Computed values

- ordered Ga0.2Al0.8Sb [R3m]: r2SCAN+rVV10 calculated Eg^dir 1.02 eV [lab value: Ga0.2Al0.8Sb (alloy, F-43m): band gap 1.49 eV (300 K, cast ingot, p-type 8.6e17 to 2.8e18 cm-3, optical)]
- Nb3Ga2 [P4/mbm], dilute Na solute: r²SCAN sodium heat of solution 2.20 eV, enthalpy of solution of Na at saturation 2.25 eV, ΔV per Na atom 5.0 Å^3, Na–vacancy binding energy 0.59 eV
- In4 P4 S1 Zn1 [R3m], substitutional Si impurity at the P site: the study of a defect (r2SCAN+rVV10, against HSE06's band edges) ΔHf of the defect at EF = E_VBM + Eg/2 in its most favorable growth limit 0.77 eV
- C14 Laves phase ZrTc2: PBEsol G 38 GPa, elastic modulus (E) 108 GPa
- Bi3 Sc1 Se6 [P2_1/m]: r2SCAN+rVV10 average volume per atom 27.4 Å^3/atom
- GeSiS3 [P21/c]: r2SCAN+rVV10 donor level depth EC − ED (hydrogenic model) 91.6 meV, hydrogenic donor radius 7.8 angstrom, total (electronic + ionic) dielectric constant ε0 for screening of a point charge 10.3
- As1 Co15 Ge16 Mg16 [I-42m]: r²SCAN G 50 GPa, elastic modulus (E) 126 GPa
- titanium diselenide (TiSe2) [Fd-3m]: r²SCAN average volume per atom 22.6 Å^3/atom [lab value: TiSe2 (P-3m1): volume 21.60 Å³/atom (diffraction)]
- ordered Hg0.25Zn0.75O [Pm], neutral O vacancy defect, oxygen chemical potential at its upper limit: r²SCAN formation enthalpy 0.95 eV
- Ni2GeO4 [Fd-3m], (100) surface: r2SCAN+U (remark: may be polar) specific surface energy 1.70 J/m²
- BaIr2O6 [R3]: r²SCAN D_calc 7.37 g/cc, decomposition energy (negative if stable) 44 meV/atom, cohesive energy Ec 5.09 eV per atom, density of states at the Fermi level 0.29 per eV per atom
- Ge2 K1 O9 V3 [P6_3/mmc]: r2SCAN+U highest magnetic moment on any atom 1.49 μ_B, saturation magnetization 0.00 T, magnetic energy difference ΔE = E_other − EFM (lowest-energy other order) -4 meV per magnetic atom
- CuAl2-type Zr2Ni, compare: mixture: RPBE volume V from the Hammer–Hansen–Nørskov functional (RPBE) 18.92 Å^3/atom, formation energy computed using the RPBE functional -0.323 eV per atom [lab value: volume 18.47 Å³/atom (diffraction), formation enthalpy -112 kJ/mol (powder, calorimetry)]
- Ga15 Sc1 Se32 Te8 [I-4], (101) slab: r²SCAN specific surface energy 0.32 J/m²
- In1 O2 Pb1 [R-3m]: LDA magnetic moment per atom 0.00 μ_B/atom
- Al1 Cd1 Sb1 Te1 [R3m]: rev-vdW-DF2 average volume per atom 32.2 Å^3/atom
- Ruddlesden-Popper barium orthostannate: HSE06 calculated Eg^dir 4.82 eV
- Ru1 Ti3 [Immm], (112) slab: r²SCAN specific surface energy 2.26 J/m²
- Mo7 O56 P16 Sc1 [P-1]: r2SCAN+U (remark: the magnetic order is undecided) highest magnetic moment on any atom 1.16 μ_B, saturation magnetization 0.14 T, magnetic energy difference ΔE = E_other − EFM (lowest-energy other order) 0.0 meV per magnetic atom
- LiSr2O2Cl [R-3m]: r²SCAN average volume per atom 21.0 Å^3/atom
- As4 In2 Sn1 Zn1 [I-42m]: G₀W₀@r2SCAN (with r2SCAN's spin-orbit coupling added) calculated Eg^dir (G0W0+SOC) 0.36 eV, calculated ΔEg (direct minus fundamental, SOC-corrected G0W0) 0.00 eV
- N8 Nb1 Ti7 [Fm-3m]: r²SCAN G 196 GPa, elastic modulus (E) 484 GPa
- Bi4 Nb2 O11 [P-1]: r²SCAN magnetic moment per atom 0.00 μ_B/atom
- Ni3CuO [Pm-3m]: r²SCAN G 61 GPa, elastic modulus (E) 165 GPa
- As3 Ca2 Pt7 Sc1 [I-4m2], (001) slab: RPBE adsorption energy of intact O2 (RPBE) -3.13 eV
- MgZn4O5 [P3m1], Tl on Mg's site: the study of a defect in HSE06 (with r2SCAN's lattice and size correction) donor level below the CBM (HSE06) 0.20 eV, defect acceptor charge transition level (CTL) relative to EV from the HSE06 hybrid functional 2.68 eV, ionisation energy of the defect's deepest level with respect to the nearer band edge (HSE06) 0.20 eV
- Hg1 Na2 Si1 Te4 [I-42m], (100) slab: r2SCAN+rVV10 ionization energy 5.51 eV
- Ba2 Cl6 Mg1 [P2_1/c]: r2SCAN+rVV10 D_calc 3.44 g/cc, decomposition energy (negative if stable) 6 meV/atom, cohesive energy Ec 4.33 eV per atom
- Hf3 Te2 [I4/mmm], (001) slab: rev-vdW-DF2 work function Φ 4.24 eV
- Ag1 Cd1 Ga1 Te3 [Cm]: r²SCAN average volume per atom 32.2 Å^3/atom
- Ta2Al4C5 [R-3m]: r2SCAN, for its lowest face specific surface energy 1.14 J/m², electron work function 3.67 eV
- Al2 Ca4 O11 Si2 [C2]: an optimally tuned hybrid calculated Eg 8.00 eV